First-principles data

DFT-LDA run on tetragonal ordered InCl0.5Br0.5 (space group P4/mmm, no. 123) (remark: doubtful) finished: effective mass of electrons = 0.11 m_0
PBE+D3(BJ) run on 1T-hafnium disulfide, +1.6% isotropic strain within the (0001) plane finished: (0001) out-of-plane strain = -0.638 %
Tersoff (force field) run on monoclinic GeSi2 (space group Cm, no. 8), +1.5% axial strain in the [001] direction finished: strain energy = 1.904 meV/atom, stress along the uniaxial loading direction (positive for tension) = 1.959 GPa
DFT (PBE) run on hexagonal aluminum arsenide (space group P63mc, no. 186), in the unit cell of AlP (remark: without LO-TO splitting) finished: top zone-centre optical mode = 401 cm^-1 [experiment: unstrained AlAs (zinc blende, F-43m): highest zone-centre phonon 363 cm⁻¹ (Raman)]
DFT (PBEsol) run on rhombohedral AlGaO3 (space group R3c, no. 161), -0.75% isotropic strain within the (0001) plane finished: atomic volume = 9.0 Å³ per atom
DFT (PBEsol) run on MnCdCl4, free-standing 2D crystal finished: E_vac − E_CBM = 4.36 eV
WC run on tetragonal ordered SnS0.5Se0.5 (space group P4/mmm, no. 123), +1.6% axial strain in the [100] direction (remark: without LO-TO splitting) finished: top zone-centre optical mode = 100 cm^-1
DFT (PBE) run on GeSi13 (space group R3m), +2% biaxial strain in the (0001) plane finished: hole effective mass (harmonic mean over directions) = 0.208 m_0, strain energy = 10.43 meV/atom, average in-plane stress (σxx + σyy)/2 (tensile > 0) = 3.912 GPa